Simulation summary

## Hg$_{2}$SSe (P1)
PBEsol results
lattice constant a: 4.251 Å
cell length b: 7.375 Å
cell parameter along the c axis: 8.145 Å
ρ$_{calc}$: 7.807 g/cm3
average nearest-neighbor distance ⟨d$_{NN}$⟩: 2.580 Å

## gamma-tellurium(IV) oxide (P2$_{1}$2$_{1}$2$_{1}$), +0.8% uniaxial strain along [100]
PBE results
lattice constant a: 4.512 Å
cell length b: 5.111 Å
cell parameter along the c axis: 8.811 Å
ρ$_{calc}$: 5.218 g/cm3
average nearest-neighbor distance ⟨d$_{NN}$⟩: 1.899 Å
shortest center-to-vertex distance in the Te coordination polyhedron: 1.882 Å
measured: TeO2 (P212121): a = 4.343 Å (single crystal, 296 K, single-crystal X-ray diffraction, on the paper's own axes); unstrained TeO2 (α (paratellurite), P41212): density 6 g/cm³ (single crystal)

## Ti2Ga2SnGe (P4mm), -1% uniaxial strain along [110]
PBEsol results
lattice constant a: 4.016 Å
cell parameter along the c axis: 6.500 Å
ρ$_{calc}$: 6.757 g/cm3
average nearest-neighbor distance ⟨d$_{NN}$⟩: 2.648 Å
shortest center-to-vertex distance in the Ti coordination polyhedron: 2.727 Å
longest Ti bond length in the first coordination shell: 2.871 Å

## RhCuAl2 (P4mm), +2% biaxial strain in the (001) plane
PBE results
lattice constant a: 3.325 Å
cell parameter along the c axis: 5.200 Å
ρ$_{calc}$: 6.367 g/cm3
average nearest-neighbor distance ⟨d$_{NN}$⟩: 2.567 Å
shortest center-to-vertex distance in the Cu coordination polyhedron: 2.568 Å
longest Cu bond length in the first coordination shell: 2.817 Å

## ZnMnF$_{5}$ (C2/c)
PBE+U results
lattice constant a: 8.795 Å
cell length b: 6.058 Å
cell parameter along the c axis: 8.034 Å
conventional-cell β: 118.9 °

## Ba$_{3}$WS$_{6}$ (Fm$\bar{3}$m)
r2SCAN results
lattice constant a: 10.51 Å
ρ$_{calc}$: 4.506 g/cm3
average nearest-neighbor distance ⟨d$_{NN}$⟩: 2.689 Å
shortest center-to-vertex distance in the Ba coordination polyhedron: 2.892 Å
longest Ba bond length in the first coordination shell: 3.726 Å

## SnGeSe$_{4}$ (C2/m), C2/m order
PBE+D3(BJ) results
lattice constant a: 13.45 Å
cell length b: 3.734 Å
cell parameter along the c axis: 6.473 Å
ρ$_{calc}$: 5.881 g/cm3
average nearest-neighbor distance ⟨d$_{NN}$⟩: 2.613 Å

## spherocobaltite (cobalt(II) carbonate), +3% uniaxial strain along [0001]
PBE results
lattice constant a: 4.657 Å
cell parameter along the c axis: 15.51 Å
ρ$_{calc}$: 4.068 g/cm3
average nearest-neighbor distance ⟨d$_{NN}$⟩: 1.463 Å
shortest center-to-vertex distance in the C coordination polyhedron: 1.296 Å
longest C bond length in the first coordination shell: 1.296 Å
measured: unstrained CoCO3 (G0_1, R-3c): a = 4.659, c = 14.957 Å; unstrained CoCO3 (calcite type (cobalticalcite), R-3c): density 4.2159 g/cm³ (299 K, X-ray diffraction)

## WSeS, sheet
PBE results
lattice constant a: 3.253 Å
average nearest-neighbor distance ⟨d$_{NN}$⟩: 2.465 Å
distance between the outermost atomic planes: 3.250 Å

## Si$_{3}$C$_{2}$Ge (Imm2), +0.8% uniaxial strain along [100]
PBEsol results
lattice constant a: 3.230 Å
cell length b: 10.12 Å
cell parameter along the c axis: 4.808 Å
ρ$_{calc}$: 3.824 g/cm3
average nearest-neighbor distance ⟨d$_{NN}$⟩: 1.984 Å
shortest center-to-vertex distance in the C coordination polyhedron: 1.913 Å

## WVO3F2 (Cmcm)
PBE+U results
lattice constant a: 3.694 Å
cell length b: 10.46 Å
cell parameter along the c axis: 10.01 Å

## Cd$_{2}$SSe (I2$_{1}$2$_{1}$2$_{1}$), +1% biaxial strain in the (001) plane
r2SCAN results
lattice constant a: 6.071 Å
cell length b: 6.071 Å
cell parameter along the c axis: 23.66 Å
ρ$_{calc}$: 5.117 g/cm3
average nearest-neighbor distance ⟨d$_{NN}$⟩: 2.580 Å
shortest center-to-vertex distance in the S coordination polyhedron: 2.555 Å

## tausonite (strontium titanium oxide)
PBEsol results
lattice constant a: 3.893 Å
ρ$_{calc}$: 5.164 g/cm3
average nearest-neighbor distance ⟨d$_{NN}$⟩: 2.108 Å
shortest center-to-vertex distance in the O coordination polyhedron: 1.946 Å
longest O bond length in the first coordination shell: 1.946 Å
measured: a = 3.905 Å, density 5110 kg/m³ (298 K)

## ZrSnSe$_{2}$Te$_{2}$ (P$\bar{6}$m2), at 3 GPa
PBE+D3(BJ) results
lattice constant a: 3.757 Å
cell parameter along the c axis: 12.31 Å
ρ$_{calc}$: 6.878 g/cm3
average nearest-neighbor distance ⟨d$_{NN}$⟩: 2.821 Å
average distance from the Zr site to its 6 nearest neighbors: 2.862 Å

## VFeP$_{2}$O$_{8}$ (P2$_{1}$/m)
PBE+U results
lattice constant a: 4.908 Å
cell length b: 5.901 Å
cell parameter along the c axis: 10.04 Å
conventional-cell β: 90.30 °

## W$_{3}$MoTeSe$_{7}$ (Pm), +1.5% biaxial strain in the (001) plane
PBE+D3(BJ) results
lattice constant a: 6.069 Å
cell length b: 3.348 Å
cell parameter along the c axis: 12.58 Å
ρ$_{calc}$: 8.630 g/cm3
average nearest-neighbor distance ⟨d$_{NN}$⟩: 2.566 Å
shortest center-to-vertex distance in the Se coordination polyhedron: 2.508 Å